According to HSE06@PBE, NaBaZrBiO6 [No. 216] (+2.4% biaxial strain in (001), no Poisson relaxation) has a calculated smallest direct gap of 2.367 eV.
At the PET-MAD-S 1.6 (machine-learned potential) level, Sn5C3Ge2 [P3m1] shows an average volume per atom of 21.0 Å³ per atom.
At the PBE level, V2CoP2 [No. 58] shows an average volume per atom of 12.4 Å³ per atom.
According to PBEsol, In2MnFeO6 [P-6m2] (+1.5% biaxial strain in the (0001) plane) has an average volume per atom of 11.9 Å³ per atom.
According to rSCAN, germanium nitride [No. 220] (remark: doubtful: it includes the strain energy of another functional's geometry) has a formation energy per atom of -0.12 eV/atom. Experimentally, Ge3N4 (phase not stated) has a formation enthalpy of -15.7 kcal/mol (298 K).
According to AM05, PbCdSeTe [No. 160] (uniaxial [0001] strain of +1.6%, laterally clamped) has a strain energy of 1.528 meV/atom and a σ_uniaxial (tensile > 0) of 1.136 GPa.
At the revPBE level, magnesium hafnate [No. 12] shows a reciprocal of the direction-averaged inverse hole effective mass of 2.979 m_e.
At the PBE level, fcc lead shows a B0 of 40 GPa. Measurements on Pb (Fm-3m) find a bulk modulus of 43 GPa (fcc).
According to PBE+D3(BJ), Rb2Cs2PI [No. 166] has an elastic stiffness constant C44 of 4.08 GPa, a Poisson's ratio (Voigt–Reuss–Hill average) of 0.332, a polycrystalline longitudinal sound velocity of 2.038 km/s, a polycrystalline shear wave velocity of 1.021 km/s and a ΘD (elastic) of 90.85 K.
According to PBE, wurtzite gallium antimonide (uniaxial [0001] strain of -1.5%, laterally clamped) has a strain energy of 2.316 meV/atom and a σ_uniaxial (tensile > 0) of -1.517 GPa.
At the PET-OMAD-S (machine-learned potential) level, CdZn5SeTe5 [P3m1] (+0.8% biaxial strain in the (11-20) plane) shows a strain energy of 0.997 meV/atom and a ⟨σ∥⟩ (tension positive) of 0.696 GPa.
According to revPBE, a sheet of Al2SeS (remark: doubtful) has an E_vac − E_VBM of 5.97 eV.
According to PBE, V4ZnPbC2 [No. 187] has a formation energy per atom of -0.25 eV/atom.
At the MACE-MPA-0 (machine-learned potential) level, CaSrZrSnO6 [No. 123] shows a softest optical mode frequency at q = 0 (negative if unstable) of -134.7 cm^-1.
According to PBEsol, ZnGeSi2N4 [No. 82] (pressure: 1.5 GPa) has a lattice parameter along the a axis of 4.678 Å, a unit-cell edge length c of 8.103 Å, a density of 4.686 g/cm^3, an average nearest-neighbour interatomic distance of 1.852 Å, a min. Ge–1NN distance of 2.246 Å and a maximum first-shell Ge–neighbour separation r_max of 2.246 Å.
At the revPBE+D3(BJ) level, t-tellurium shows a G_Hill of 29.92 GPa, an aggregate Young's modulus Y (VRH) of 73.46 GPa, an elastic stiffness constant C11 of 70.77 GPa, an elastic stiffness constant C12 of 13.69 GPa, an elastic stiffness constant C13 of 40.14 GPa and an elastic stiffness constant C33 of 99.83 GPa. Experimentally, Te (P3221) has a shear modulus of 16 GPa (trigonal), a Young's modulus of 43 GPa (trigonal), a C11 of 32.7 GPa (trigonal, single crystal), a C12 of 8.6 GPa (trigonal, adiabatic), a C13 of 24.9 GPa (single crystal) and a C33 of 71.7 GPa (single crystal).
According to PBEsol+SOC, a 2D sheet of WNbSe4 has a vacuum work function of 5.50 eV.
At the PBE level, PtPd2NiSi4 [Pm] shows an electronic DOS in a window of about ±0.2 eV centered on the Fermi energy of 0.283 states/eV per atom.
At the HSE06@PBE level, tetragonal lithium indium oxide (-1% [001] uniaxial strain) shows a calculated electronic band gap of 3.37 eV. Measurements on LiInO2 (I41/amd) find an optical gap of 4.0 eV (from a Tauc plot, at an unstated temperature, by diffuse reflectance, on a powder).
According to PBE, WMoGe2Si2 [No. 38] (+3% (001) biaxial strain) has a strain energy of 32.28 meV/atom and a ⟨σ∥⟩ (tension positive) of 11.28 GPa.
According to PBE0@PBE, a 2D sheet of Sb2STe2 (both in-plane lattice constants changed by -1.2%) has a calculated smallest direct gap of 2.091 eV.
According to PBE, ScGaAlN3 [I4mm] (-2% biaxial strain in the (001) plane) (remark: doubtful) has an average electron effective mass of 0.23 m_e.
At the PBE level, InAl3Sb4 [No. 25] (-1.5% (100) biaxial strain) shows a strain energy of 4.328 meV/atom and a ⟨σ∥⟩ (tension positive) of -1.470 GPa.
At the rVV10 level, L10 PtPd [P4/mmm] (-1.5% biaxial strain in the (001) plane, other dimensions held) (remark: without LO-TO splitting) shows a maximum zone-center phonon frequency (no LO-TO splitting) of 209 cm^-1.
At the LDA level, magnesium arsenide [No. 224] (+2.4% biaxial strain in (001), no Poisson relaxation) (remark: without LO-TO splitting) shows a maximum zone-center phonon frequency (no LO-TO splitting) of 357 cm^-1.
According to PBE, Cd3F2Br4 [I4/mmm] (at 3 GPa) has a lattice parameter along the a axis of 7.821 Å, a unit-cell edge length c of 8.469 Å, a density of 4.455 g/cm^3, an average nearest-neighbour interatomic distance of 2.428 Å, a min. Cd–1NN distance of 2.117 Å and a maximum first-shell Cd–neighbour separation r_max of 2.677 Å.
At the PBE level, SnSiGe2 [No. 160] shows a lattice parameter along the a axis of 4.176 Å, a unit-cell edge length c of 20.53 Å, a density of 4.693 g/cm^3, an average nearest-neighbour interatomic distance of 2.494 Å, a min. Si–1NN distance of 2.421 Å and a maximum first-shell Si–neighbour separation r_max of 2.521 Å.
At the vdW-DF-cx level, wurtzite indium nitride (+3% (0001) biaxial strain) shows a softest optical mode frequency at q = 0 (negative if unstable) of 83.71 cm^-1.
At the r2SCAN level, AlB3N2Sb2 [No. 8] shows a mean first-shell distance ⟨R⟩ for the Sb site of 2.548 Å.
According to HSE06@PBE, CdZnSe2 [No. 160] (-1% (0001) biaxial strain) has a calculated smallest direct gap of 1.674 eV. When unstrained CdZnSe2 (alloy, F-43m) is measured, the band gap is 2.1 eV (experimental value quoted from Adachi's 2009 compilation).
According to PBE+D3(BJ), InS [R3m] has an average volume per atom of 26.2 Å³ per atom. In experiments on InS (Pnnm), the volume is 23.29 Å³/atom (diffraction).
At the PBE0@PBE level, Zr3GeO8 [No. 12] shows a calculated smallest direct gap of 4.838 eV.